First-principles data

Crystal; Symmetry; System; Theory; Remark; Result; lab value
orthorhombic C1 N3 Nb2 Ti2; Pmmm, orthorhombic; -1% biaxial strain in the (100) plane; DFT (LDA); doubtful: the k-mesh, or the interpolation on it, may be too coarse; DOS near E_F (about ±0.2 eV) 0.395 states/eV per atom; -
cubic Co3 N1 V1; Pm-3m, cubic; +1.5% biaxial strain in the (001) plane, other dimensions held; RPBE; -; "DOS near E_F (about ±0.2 eV) 1.005 states/eV per atom; spin polarization ratio near the Fermi energy 35.36 %; highest spin magnetic moment among all atomic sites 1.436 Bohr magnetons"; -
tetragonal Nb1 O4 Ru1; I-4m2, tetragonal; -; DFT-PBE; -; DOS near E_F (about ±0.2 eV) 0.582 states/eV per atom; -
hexagonal In1 S2 Ta1; P6_3/mmc, hexagonal; -; DFT-PBE; -; DOS near E_F (about ±0.2 eV) 0.383 states/eV per atom; -
tetragonal Fe1 Ta2 Zr1; P4/mmm, tetragonal; -; r2SCAN+rVV10; -; "DOS near E_F (about ±0.2 eV) 0.834 states/eV per atom; Fermi velocity averaged over the Fermi surface 3.713 10⁵ m/s; spin polarization ratio near the Fermi energy 1.16 %; highest spin magnetic moment among all atomic sites 1.444 Bohr magnetons"; -
tetragonal Pd2 Pt1; I4/mmm, tetragonal; on the lattice of PtNi2; WC; -; "DOS near E_F (about ±0.2 eV) 1.427 states/eV per atom; Fermi velocity averaged over the Fermi surface 4.068 10⁵ m/s"; -
Cs2CuInBr6; P4/mmm; -; DFT-PBEsol; -; DOS near E_F (about ±0.2 eV) 0.146 states/eV per atom; -
rhombohedral Cd1 Li2 Si2 Sn1; R3m, rhombohedral; -; DFT-PBEsol; -; DOS near E_F (about ±0.2 eV) 0.172 states/eV per atom; -
tetragonal As2 S1 Zn4; P4/mmm, tetragonal; -; DFT-PBE; doubtful; DOS near E_F (about ±0.2 eV) 0.309 states/eV per atom; -
tetragonal Ag2 Cd3; P4/mmm, tetragonal; -; DFT-PBE; -; DOS near E_F (about ±0.2 eV) 0.242 states/eV per atom; -
B2 AlNi; -; -; DFT-PBEsol; -; "DOS near E_F (about ±0.2 eV) 0.410 states/eV per atom; Fermi velocity averaged over the Fermi surface 7.311 10⁵ m/s; Hill shear modulus 78.56 GPa; Hill-averaged Young's modulus 204.8 GPa; Poisson's ratio from the Hill-averaged bulk and shear moduli 0.303; polycrystalline P-wave velocity 6.772 km s⁻¹"; shear modulus = 71.5 GPa (B2, 298 K), Young's modulus = 184 GPa (single crystal, aggregate average of measured single-crystal constants), Poisson's ratio = 0.313 (298 K)
orthorhombic C7 Sn1; Pmm2, orthorhombic; at 2 GPa; DFT-r2SCAN; -; DOS near E_F (about ±0.2 eV) 0.077 states/eV per atom; -